Calculated properties

According to DFT (PBEsol), a (11$\bar{2}$0)-oriented rhombohedral BaZrP$_{2}$ surface [R$\bar{3}$m] (5.9-Å-thick slab) has a surface energy γ of 1.05 J/m^2.

At the HSE06 hybrid DFT level, Te$_\text{i}^{0}$ in orthorhombic PbHgZn$_{2}$Te$_{4}$ [Pmm2] (32-atom cell, μ$_{i}$ = μ$_{i}$(pure element)) (remark: doubtful: it includes the strain energy of another functional's geometry) shows a formation energy of 0.78 eV.

At the r2SCAN meta-GGA level, a (110)-oriented cubic MgRuCoGe surface [F$\bar{4}$3m] (6.3-Å-thick slab) (remark: doubtful: the cells may be in different spin or electronic states, so their differences needn't come from the stated change) shows a work function φ of 4.14 eV.

According to HISS, W substituting for Sc (next to 3 As, 2 S and 1 Sb) in Sc6SbAs3S2 [P-1] (1 in 18) has an electronic density of states near the Fermi level (within about 0.4 eV) of 0.230 states/eV per atom.

At the HSE06 hybrid DFT level, tetragonal WRh$_{2}$Al [P4/mmm] shows an atomic volume of 13.7 Å3/atom.

According to r2SCAN meta-GGA, As$_\text{Ga}^{0}$ (next to 4 Sb) in triclinic In$_{5}$Ga$_{2}$AsSb$_{6}$ [P1] (supercell of 28 atoms) has an average outward relaxation of the first-neighbor shell around the defect of 0.107 angstrom and a max. displacement of host atoms of 0.125 angstrom.

According to DFT (PBEsol), rhombohedral Ta$_{4}$Co$_{3}$IrGe$_{4}$ [R3m] (remark: doubtful: the average over energy may be far from the value at the Fermi level itself, and can even change the other way) has an electronic density of states near the Fermi level (within about 0.4 eV) of 0.545 states/eV per atom.

At the DFT (PBEsol) level, W substituting for Ti in beta-Al2TiO5 [Cmcm] (1 in 6) shows a total spin magnetic moment of the cell of 2 μ_B.

According to DFT (PBEsol), the (010) surface plane of orthorhombic gadolinium monosilicide (GdSi) [Pnma] (7.7-Å-thick slab) has a surface energy γ of 1.27 J/m^2.

According to HSE06 hybrid DFT, Ge$_\text{Si}$ in monoclinic Sc$_{6}$SiS$_{5}$ [C2/m] (1 out of 4) has an electronic density of states near the Fermi level (within about 0.4 eV) of 0.354 states/eV per atom.

According to r2SCAN+rVV10, a neutral Nb vacancy (site 2 of 2) in TiNb2WAl12 [Cmm2] (48-atom cell) has an electronic density of states near the Fermi level (within about 0.4 eV) of 0.222 states/eV per atom.

At the r2SCAN meta-GGA level, Au6Ag [P4/mmm] shows an electronic density of states near the Fermi level (within about 0.4 eV) of 0.234 states/eV per atom.

According to r2SCAN+rVV10, Ga$_\text{Cu}^{0}$ in tetragonal Hf$_{2}$FeIr$_{2}$CuGa$_{2}$ [P$\bar{4}$m2] (supercell of 32 atoms) has an electronic density of states near the Fermi level (within about 0.4 eV) of 0.505 states/eV per atom, a DOS spin polarization near E$_{F}$ of 2.84 %, a total spin magnetic moment of the cell of 4.989 μ_B and a maximum atom-resolved spin moment of 1.734 μ_B.

At the vdW-DF2 level, monoclinic Co$_{2}$Ag$_{3}$Cu$_{3}$ [C2/m] shows an electronic density of states near the Fermi level (within about 0.4 eV) of 0.681 states/eV per atom, a DOS spin polarization near E$_{F}$ of -55.85 % and a maximum atom-resolved spin moment of 1.572 μ_B.

At the TASK level, Si substituting for Al (site 3 of 4) in Ca3YAl8 [P3m1] (1 in 24) shows an electronic density of states near the Fermi level (within about 0.4 eV) of 0.436 states/eV per atom.

At the r2SCAN meta-GGA level, P$_\text{O}$ in rhombohedral Y$_{3}$O [R$\bar{3}$c] (1 out of 8) shows a cell parameter a of 6.255 angstrom, a c-axis length of 17.12 angstrom, an average distance from the impurity site to the 6 nearest atoms of 2.699 angstrom and a per-atom volume change ΔV/V$_{0}$ of 3.598 %.

At the r2SCAN meta-GGA level, a neutral Zn vacancy (site 2 of 2) in Hf5CuZn4 [P4/mmm] (40-atom cell, from the pure elements) shows a formation energy of 1.87 eV.

According to mBEEF, orthorhombic caesium lead bromide (remark: doubtful: it includes the strain energy of another functional's geometry) has a formation energy from the elements of -1.55 eV per atom.

At the DFT (PBEsol) level, a (11$\bar{2}$0)-oriented hexagonal LaCo$_{2}$ surface [P6/mmm] (3.9-Å-thick slab) shows a work function φ of 3.61 eV.

At the MN12-SX level, C54 RuAl$_{2}$ shows a calculated widest gap in the density of states around E$_{F}$ of 0.709 eV and a calculated energy gap between occupied and unoccupied states of 0.709 eV. In experiments on it, the band gap is 0.3 eV (polycrystal, 95% dense, Arrhenius fit of resistivity above 500 K).

According to r2SCAN meta-GGA, P substituting for O (site 4 of 4) in Zn3Ta2O8 [C2/c] (1 in 16) has a total spin magnetic moment of the cell of 1 μ_B and a maximum atom-resolved spin moment of 0.434 μ_B.

According to r2SCAN meta-GGA, a neutral V vacancy in VSnS3Te [P3m1] (24-atom cell) has an electronic density of states near the Fermi level (within about 0.4 eV) of 0.283 states/eV per atom, a DOS spin polarization near E$_{F}$ of 58.29 %, a total spin magnetic moment of the cell of 2.481 μ_B and a maximum atom-resolved spin moment of 1.123 μ_B.

At the DFT (PBEsol) level, the (110) surface of MgLa2Al [Fm-3m] (13.5 Å film) shows a surface energy γ of 0.96 J/m^2.

At the SOGGA level, Ni3MoAl2B4 [Cm] shows an electronic density of states near the Fermi level (within about 0.4 eV) of 0.327 states/eV per atom and an enthalpy of mixing ΔH$_{mix}$ from the Cmmm end members Ni$_{2}$AlB$_{2}$ and Mo$_{2}$AlB$_{2}$ of 64.94 meV atom⁻¹.